Crystal & Space group & Case & Method & Remark & Result & lab value \\
\hline
simple cubic tin & - & - & WC & - & incompressibility 55 GPa & Sn (β, I41/amd): bulk modulus 58.2 GPa (293 K) \\
Al5InP2As4 & Pmm2 & - & PBEsol & - & hole effective mass (harmonic mean over directions) 0.248 mₑ & - \\
ordered BaHg0.5Mg0.5O2 & P4/mmm & - & PBEsol & doubtful & hole effective mass (harmonic mean over directions) 1.600 mₑ & - \\
BiSn2ScO6 & P4/mmm & - & MACE-MPA-0 (machine-learned potential) & - & lowest ω_opt(Γ) (< 0 if imaginary) -194.8 cm-1 & - \\
Al3CuAg & P3m1 & - & PET-OMat-S (machine-learned potential) & - & Voigt–Reuss–Hill shear modulus 20.47 GPa; E_VRH 57.01 GPa; stiffness matrix element C11 130.6 GPa; stiffness matrix element C12 81.62 GPa; stiffness matrix element C13 56.37 GPa; stiffness matrix element C33 143.9 GPa & - \\
SnCs2Br2I4 & Imm2 & +1.6% uniaxial strain along [001], other dimensions held & PBE & - & energy difference ΔE with respect to the unstrained lattice 0.368 meV per atom; uniaxial normal stress (compression negative) 0.176 GPa & - \\
ordered Hf0.5Zr0.5S2 & P-3m1 & at 2 GPa & PBE+D3(BJ) & without LO-TO splitting & highest-frequency Γ mode without LO–TO splitting 355 cm-1 & - \\
cobalt (Co) & Fm-3m & - & AM05 & - & cell volume per atom 10.3 Å3/atom & volume 11.13 Å³/atom (291 K, diffraction) \\
RuNbN2 & P-6 & - & rSCAN & - & DOS near EF (about ±0.4 eV) 0.578 states/eV per atom & - \\
Ca3H2I4 & I4/mmm & at 6 GPa & r²SCAN & - & change in cell volume -21.44 % & - \\
NbTi2CN2 & P-3m1 & - & PBEsol & - & enthalpy of formation -1.40 eV per atom & - \\
MoSeTe & - & sheet, +2.4% biaxial strain in its plane & LDA & doubtful & VBM depth below vacuum 5.80 eV & - \\
zinc blende Sn0.5Ge0.5 & - & at 6 GPa & PBEsol & doubtful: the gap is so narrow that the bands may be crossed or inverted & calculated smallest direct gap 0.101 eV & - \\
ordered Hf0.5Zr0.5SnSe4 & - & sheet, -2.4% uniaxial strain along a shortest lattice vector & HSE06 & doubtful: the step to a band edge, which was taken from another method's bands, may not hold here & WF 6.10 eV & - \\
Bi6V2Ca5 & Pbam & - & PBE & - & cell parameter a 7.579 Å; b 23.44 Å; cell parameter along the c axis 4.613 Å & - \\
CSiO4 & P-3m1 & - & MACE-MPA-0 (machine-learned potential) & - & enthalpy of formation -1.52 eV per atom & - \\
ordered Sn0.25Ge0.75O2 & Immm & - & PBE & - & cell volume per atom 10.5 Å3/atom & - \\
ordered Ta0.25Nb0.75P & P1 & Cm order & PBEsol & - & configurational energy (C2 ordering taken as zero) -0.021 meV per atom & - \\
ordered Zr0.5Ti0.5Se1.5Te0.5 & - & sheet & WC & - & DOS near EF (about ±0.2 eV) 0.262 states/eV per atom & - \\
tungsten (W) & Fm-3m & - & PBE & - & cell volume per atom 16.5 Å3/atom & W (Im-3m): volume 15.85 Å³/atom (diffraction) \\
ordered TiNCl0.75Br0.25 & - & sheet & r²SCAN+rVV10 & - & calculated bandgap energy 0.89 eV & - \\
ordered W0.25Mo0.75O3 & Pm & -0.75% uniaxial strain along [100] & rVV10 & - & cell parameter a 3.877 Å; b 3.736 Å; cell parameter along the c axis 14.20 Å; density 5.357 g/cm^3; mean nearest-neighbour distance 1.785 Å; shortest Mo–neighbor distance in the first coordination shell 1.688 Å & - \\
ordered Hf0.2Zr0.8O2 & I4/m & -1.5% biaxial strain in the (001) plane & HSE06@PBE & - & calculated bandgap energy 5.31 eV & - \\
PtMg2Li & Fm-3m & +1% biaxial strain in the (111) plane & PBE & - & cell volume per atom 16.8 Å3/atom & - \\
InNaS2 & R-3m & - & HSE06@PBE & - & calculated smallest direct gap 3.009 eV & - \\
WNbS4 & - & sheet, on the lattice of NbWSe4 & PBEsol & - & calculated bandgap energy 0.00 eV & - \\
Hf3N2O3 & Cmcm & - & PBE0@PBE & - & calculated smallest direct gap 5.544 eV & - \\
Al3P2Sb & P3m1 & - & PET-OMat-S (machine-learned potential) & - & lowest ω_opt(Γ) (< 0 if imaginary) 57.94 cm-1 & - \\
ZnCaO2 & P-4m2 & - & HSE03 & - & calculated smallest direct gap 3.296 eV & - \\
CuAu-ordered Ga0.5Al0.5N & - & - & PBEsol & - & calculated smallest direct gap 2.776 eV & - \\
SnAu3 & P-6m2 & - & LDA & - & DOS near EF (about ±0.2 eV) 0.313 states/eV per atom; Fermi-surface average of vF 11.35 10⁵ m/s; stiffness matrix element C11 187.6 GPa; stiffness matrix element C12 140.8 GPa; stiffness matrix element C13 123.5 GPa; stiffness matrix element C33 179.9 GPa & - \\
Ba2MnFeO6 & P4/mmm & - & PET-OMat-S (machine-learned potential) & - & cell volume per atom 13.0 Å3/atom & - \\